Task: estimate the PBE0@PBE result for AlBN2 in R3m (+1% equibiaxial strain in (0001)).
Answer: calculated minimum direct energy gap 6.034 eV

Q: What does DFT-HSE06 give for cubic perovskite PbHfO3 (optimized from Pm-3m input geometry)?
A: The calculated minimum direct energy gap is 3.544 eV.
Experiment gives PbHfO3 (perovskite, Pbam) a band gap of 3.4 eV (optical measurement).

Q: What does DFT-PBE give for TiHf2NbO8 in C2/m (remark: doubtful)?
A: The density of electronic states g(E) within roughly 0.4 eV on either side of the Fermi level is 0.299 states/eV per atom and the spin polarisation near the Fermi level is 63.28 %.

Task: estimate the mBJ result for Cd3Mg4O7 in Imm2 (uniaxial ε_[010] = +1%, ε_⊥ = 0).
Answer: calculated minimum direct energy gap 2.945 eV